Computed values

[PBE] Ni2Pr4TbSb (I4/mcm): volume = 26.9 Å³ per atom
[PBE+U] Mn3AgCs2F12 (R-3m): volume = 17.5 Å³ per atom
[MACE-MPA-0 (machine-learned potential)] α-zirconium (P63/mmc), biaxially strained by +2% in the (10-10) plane: volume = 23.9 Å³ per atom [experiment: unstrained Zr (P63/mmc): volume 23.28 Å³/atom (diffraction)]
[MACE-MPA-0 (machine-learned potential)] Ga2InScO6 (R3): volume = 11.3 Å³ per atom
[MACE-MPA-0 (machine-learned potential)] scandium aluminate (C2/m): volume = 11.6 Å³ per atom [experiment: ScAlO3 (Pnma): volume 9.30 Å³/atom (283 K, diffraction)]
[PBE] SnSiGe2 (Pm), biaxially strained by +1.5% in the (100) plane: volume = 26.3 Å³ per atom
[r2SCAN] MoZr2HfC2N2 (Cm), biaxially strained by +1.5% in the (001) plane: volume = 12.6 Å³ per atom
[r²SCAN+rVV10] Cu3TaTe4 (P-43m): volume = 25.7 Å³ per atom